First-principles data

SrPtO₃ (space group #148) by HISS -> calculated direct gap Eg,dir 4.057 eV
Cu₂ZnGeS₂Se₂ (space group #31), (110)-oriented surface, 10.0 Å slab by HSE12s -> calculated direct gap Eg,dir 2.287 eV [experiment: Cu2ZnGeS2Se2 (alloy, I-4): band gap = 1.69 eV (film, external quantum efficiency edge)]
Pb4GeTe5 (space group I4) by HSEsol -> calculated direct gap Eg,dir 1.224 eV
Na₂HfI₆ (space group #148), two-dimensional (2D) nanosheet, 1L by HSE06+D3 -> calculated direct gap Eg,dir 3.475 eV
silicon(IV) oxide (space group #14), (001)-oriented surface, 4.1 Å slab by optB86b-vdW -> calculated direct gap Eg,dir 5.553 eV [experiment: bulk SiO2 (P42/mnm): optical gap = 8.75 eV (single crystal, 290 K, optical absorption threshold)]
Cs2RbGaF6 (space group Fm-3m), (110) surface, 6.5 Å film by HISS -> calculated direct gap Eg,dir 7.771 eV
ordered ZnS₀.₂₅Se₀.₇₅ (space group #156), (112̄0)-oriented surface, 7.9 Å slab by DFT-HSE06 -> calculated direct gap Eg,dir 3.286 eV
AuInTe2 (space group Pccm), sheet, 1 layer by GW (G0W0 from r2SCAN) -> calculated direct gap Eg,dir 3.808 eV
Pb₂SnS₂Te (space group #164), (112̄0)-oriented surface, 8.5 Å slab by DFT-PBEsol -> calculated direct gap Eg,dir 1.083 eV
Ag₂TeI₄ (space group #87) by N12-SX -> calculated direct gap Eg,dir 2.406 eV
CsPbBiCl₆ (space group #149), (112̄0)-oriented surface, 7.3 Å slab by DFT-r2SCAN -> calculated direct gap Eg,dir 3.982 eV
Y₂ScN₃ (space group #164), (112̄0)-oriented surface, 10.0 Å slab by HSEsol -> calculated direct gap Eg,dir 1.672 eV